Computed values

According to GFN1-xTB (tight binding), ordered PbS0.25Se0.5Te0.25 (R3m) ((0001) plane strained biaxially by +1%) has a strain energy of 1.221 meV/atom and an average in-plane stress (σxx + σyy)/2 (tensile > 0) of 0.736 GPa.
At the revPBE+D3 level, antifluorite Li2Te (Fm-3m) (-3% uniaxial strain along [001]) shows a calculated electronic band gap of 2.55 eV.
When AuCu3 (Pm-3m) is measured, the Debye temperature is 284 K. According to PET-MAD-S 1.6 (machine-learned potential), auricupride (AuCu3) has a longitudinal sound velocity vl (polycrystalline) of 4.005 km s⁻¹, a vt (polycrystal) of 1.998 km s⁻¹ and a Debye temperature (elastic) of 283.0 K.
At the WC level, WSe3 (Pm-3m) shows a cell volume per atom of 29.4 Å³/atom.
According to GGA-PBEsol, Zn2NiH4 (Cmmm) has a cell volume per atom of 7.8 Å³/atom.
As measured, GeTe (Fm-3m) at ambient pressure has a volume of 27.27 Å³/atom (diffraction). According to SevenNet-l3i5 (machine-learned potential), alpha-GeTe (R3m) (at a pressure of 4.5 GPa) has a cell volume per atom of 25.1 Å³/atom.
According to LAK, ZrSSe (R3m) has a calculated Eg (direct) of 1.380 eV.
According to MACE-MPA-0 (machine-learned potential), Cs2K3AgO2Te (P-4m2) has an isotropic shear modulus μ (Hill approximation) of 9.93 GPa, a Hill-averaged Young's modulus of 25.66 GPa, an elastic modulus C11 of 34.82 GPa, an elastic modulus C12 of 9.50 GPa, an elastic modulus C13 of 13.46 GPa and an elastic modulus C33 of 45.96 GPa.